| compound | space group | case | functional | remark | computed minimum direct band gap [eV] | measured |
|---|---|---|---|---|---|---|
| GaAlN2 | P4/mmm | +2.4% biaxial strain in the (001) plane | HSE06@PBE | - | 2.845 | - |
| half-Heusler hafnium nickel stannide | F-43m | - | GW (G₀W₀@PBE) | - | 1.859 | - |
| zinc-blende AlAs | F-43m | -1.5% biaxial strain in the (001) plane | GW (G₀W₀@PBE) | - | 3.063 | unstrained AlAs (F-43m): smallest direct gap = 3.01 eV (300 K) |
| rock-salt strontium monoselenide | - | -2.4% uniaxial deformation along [110], cell otherwise fixed | DFT (LDA) | - | 2.604 | unstrained SrSe (NaCl type, Fm-3m): smallest direct gap = 4.47 eV (single crystal, 2 K, direct gap at X point) |
| w-boron nitride | P63mc | under an applied pressure of 3 GPa | DFT (LDA) | - | 8.209 | BN (hexagonal (layered), P63/mmc): smallest direct gap = 6.42 eV (film, 300 K, photocurrent excitation spectroscopy) |
| WSiN2 | P3m1 | - | r²SCAN+SOC | doubtful: the gap is so narrow that the bands may be crossed or inverted | 0.282 | - |
| Na2HgO2 | I4/mmm | -4.5% biaxial strain in the (001) plane, other dimensions held | HSE06@PBE | - | 2.997 | - |
| cubic diamond (carbon) | - | biaxial ε∥ = +1.6%, (001) plane | PBE0@PBE | - | 7.175 | unstrained C (Fd-3m): smallest direct gap = 7.3 eV (ultraviolet reflectance with Kramers-Kronig analysis) |
| ScGaN2 | P-4m2 | with the lattice vectors of ScAlN2 | DFT (PBE) | - | 2.906 | - |
| PbTiO3 (lead(II) titanate) | P4mm | - | GW (G₀W₀@PBEsol) | - | 3.969 | - |
| niningerite (magnesium monosulfide) | - | biaxial ε∥ = +2%, (001) plane | DFT (PBEsol) | - | 3.434 | - |
| Ruddlesden-Popper dibarium stannate | I4/mmm | +1.6% uniaxial deformation along [001], cell otherwise fixed | WC | - | 2.961 | - |